Q: What does HSE give for CoPt (No. 51)?
A: The magnetic moment is 1.30 μB per atom.
When CoPt (P4/mmm) is measured, the saturation moment per atom is 1.2 μB (magnetization).

Task: estimate the r2SCAN+SOC result for FeSb2 (iron diantimonide) (No. 140).
Answer: magnetic moment 0.87 μB per atom

Task: estimate the r²SCAN result for Ti2PdAl3 (No. 166).
Answer: magnetic moment 0.39 μB per atom

Q: What does HSE give for Fe2Si (diiron silicide) (No. 164) (remark: doubtful: the cell's symmetry or starting geometry may have kept it from a lower structure)?
A: The magnetic moment is 1.64 μB per atom.

Q: What does HSE give for LaMn2AlGaC (No. 99)?
A: The magnetic moment is 1.02 μB per atom.

Q: What does LDA give for MoGeO2 (No. 12) (constrained to the MoSnO2 lattice)?
A: The magnetic moment is 0.00 μB per atom.

Task: estimate the SCAN+rVV10 result for MgVO3 (No. 63) (-3% axial strain along [001] at fixed cross-section).
Answer: magnetic moment 0.20 μB per atom

Task: estimate the AM05 result for CoRh2Ni (No. 119).
Answer: magnetic moment 0.65 μB per atom

Task: estimate the HISS result for Ca2VO3 (No. 71).
Answer: magnetic moment 0.00 μB per atom

Q: What does LDA give for CoZrF6 (cobalt hexafluorozirconate) (No. 148)?
A: The magnetic moment is 0.38 μB per atom.

Task: estimate the HSE result for Er3InC (Pm-3m) (on the lattice of Er3InO).
Answer: magnetic moment 1.81 μB per atom

Task: estimate the GGA-PBEsol result for Mn2AlSi (No. 71).
Answer: magnetic moment 0.98 μB per atom

Q: What does HSE12 give for Ba2SrMn2O8 (No. 166) (+1.5% biaxial strain in (0001), no Poisson relaxation)?
A: The magnetic moment is 0.31 μB per atom.

Task: estimate the AM05+U result for YbMn2Sb2 (No. 164) (remark: 4f moments left out).
Answer: magnetic moment 0.00 μB per atom

Task: estimate the WC result for Fr2MoCuI6 (No. 225) (under 1.5 GPa) (remark: not the ground state).
Answer: magnetic moment 0.30 μB per atom

Task: estimate the r²SCAN result for Co3AgC (Pm-3m).
Answer: magnetic moment 0.99 μB per atom